Compound; Symmetry; System; Method; Remark; Result; measured
CoCr₂B₂; P4/mbm; (101) surface, t_film = 9.1 Å; BEEF-vdW; -; net magnetization 0.6 Bohr magnetons per atom; -
BaSr7Ti8O24; Pm-3m; -; DFT (PBEsol); -; "calculated maximum bandgap in the neighbourhood of the Fermi energy 1.808 eV; calculated energy separation between the highest filled and lowest empty states 1.808 eV"; -
Co₄ZrP₂; P4₂/mnm; v_P× center, supercell size: 28 atoms; DFT (PBEsol); -; "electronic density of states near the Fermi level (within about 0.4 eV) 1.080 states/eV per atom; spin polarization near EF -14.00 %; total spin moment ms of the cell 8.087 μB; max. atomic spin moment ms 0.819 μB"; -
YF₃; P-3c1; Liᵢ× center, 24-atom cell, F-rich growth conditions; rSCAN; doubtful: it includes the strain energy of another functional's geometry; defect formation energy 2.4 eV; -
AlZn₂AgS₄; I-42m; Ga_Al center, 1-in-4 replacement; HSE06 hybrid DFT; -; "calculated maximum bandgap in the neighbourhood of the Fermi energy 3.000 eV; calculated energy separation between the highest filled and lowest empty states 3.000 eV"; -
post-perovskite MgGeO₃; Cmcm; Co_Ge center, 1-in-6 replacement; r²SCAN+rVV10; -; calculated energy separation between the highest filled and lowest empty states 0.385 eV; -
ordered Zn₀.₅Hg₀.₅Te; Cm; -; HSE06 hybrid DFT; -; calculated energy gap 0.8 eV; -
GeC; P4₂/mnm; -; r²SCAN+D3(BJ); -; cell volume per atom 12 Å³/atom; -
brownmillerite-type Al₂Ca₂O₅; -; Cu_Ca center, 1-in-8 replacement; HSE06 hybrid DFT; -; substitution energy E_sub 5.8 eV; -
delta′-Ti₂N; -; -; SG4; doubtful: it includes the strain energy of another functional's geometry; ΔEf -1.4 eV atom⁻¹; Ti2N (P42/mnm): formation enthalpy -397.4 kJ/mol, or -1.373 eV/atom (handbook value quoted as experimental)
Pt₂Ti; -; (010)-oriented film, about 8 Å thick, with palladium in place of the outermost platinum; HSE06 hybrid DFT; -; net magnetization 0.1 Bohr magnetons per atom; -
ordered InAs₀.₇₅Sb₀.₂₅; Pmm2; Sn_As center (site 2 of 2), 1-in-12 replacement; DFT (PBEsol); -; substitution energy E_sub 1.1 eV; -
montroydite (HgO); Pnma; Cd_Hg center, 1-in-16 replacement; HSE06+D3(BJ); doubtful: it includes the strain energy of another functional's geometry; substitution energy E_sub -1.2 eV; -
GaRhLa; P4/nmm; Pb_Ga center, 1-in-8 replacement; r2SCAN meta-GGA; -; electronic density of states near the Fermi level (within about 0.4 eV) 0.680 states/eV per atom; -
Cu₂BeSiSe₄; I-42m; Sb_Se center, 1-in-16 replacement; r2SCAN meta-GGA; -; calculated energy separation between the highest filled and lowest empty states 0.000 eV; -
scheelite-type VScO₄; I4₁/a; Cr_V center, 1-in-4 replacement; HSE12s; -; "calculated energy separation between the highest filled and lowest empty states 3.046 eV; total spin moment ms of the cell 1 μB; max. atomic spin moment ms 0.944 μB"; -
Al₂Ta₃C; P4₁32; B_C center, 1-in-4 replacement; HSE06 hybrid DFT; -; substitution energy E_sub 0.5 eV; -
TiZr₄C₄N; Imm2; -; PET-OMat-S (machine-learned potential); -; cell volume per atom 12 Å³/atom; -
Rh₃Ru; Pm-3m; v_Rh× center, supercell size: 32 atoms; WC; -; electronic density of states near the Fermi level (within about 0.4 eV) 1.287 states/eV per atom; -
Ga₂Pt₇Ba₃; C2/m; (100) surface, t_film = 13.8 Å; rev-vdW-DF2; -; electronic density of states near the Fermi level (within about 0.2 eV) 0.446 states/eV per atom; -
In2O3; Pbcn; (010) surface, 5.5 Å film; r2SCAN meta-GGA; -; E_vac − E_VBM 6.5 eV; In2O3 (Ia-3): ionisation energy 8.15 eV
CuMgSb; Pnma; Sn_Sb center, 1-in-16 replacement; r2SCAN meta-GGA; -; "unit-cell parameter a 7.336 Å; length of lattice vector b 4.264 Å; unit-cell edge length c 7.478 Å; average of the 9 shortest interatomic distances from the doping site 2.833 Å; change in cell volume per atom -0.197 %"; -
Ga₃RhCa; I4mm; -; PET-OMat-S (machine-learned potential); -; incompressibility 67 GPa; -
RuO₂; Pa-3; As_O center, 1-in-16 replacement; r2SCAN meta-GGA; -; substitution energy E_sub 4.4 eV; -
Hf₂CSe MAX phase; -; -; rev-vdW-DF2; -; electronic density of states near the Fermi level (within about 0.2 eV) 0.174 states/eV per atom; -
SnWS₂Se₂; -; atomically thin sheet; BEEF-vdW; -; electronic density of states near the Fermi level (within about 0.4 eV) 0.365 states/eV per atom; -
CsO3Br; R3m; (11-20) surface, 16.1 Å film; DFT-LDA; doubtful: it includes the strain energy of another functional's geometry; surface energy γ 0.2 J m-2; -
rock-salt GaTe; Fm-3m; -; mBEEF; -; electronic density of states near the Fermi level (within about 0.4 eV) 0.375 states/eV per atom; -
stannite-type SnCdCu₂S₄; -; Gd_Cd center, 1-in-4 replacement; r2SCAN meta-GGA; doubtful; "total spin moment ms of the cell 7.336 μB; max. atomic spin moment ms 6.816 μB"; -
Si₄CGe₃; P-4m2; As_Ge center (site 1 of 2), 1-in-12 replacement; BEEF-vdW; doubtful: it includes the strain energy of another functional's geometry; substitution energy E_sub 0.1 eV; -
Ga₂In₆TeSe₇; -; atomically thin sheet; DFT (PBEsol); doubtful; E_vac − E_VBM 5.8 eV; -
TiMo2Al2; -; (100) film, about 10 Å thick (on the ordered crystal's own axes); optB88-vdW; -; electronic density of states near the Fermi level (within about 0.2 eV) 0.732 states/eV per atom; -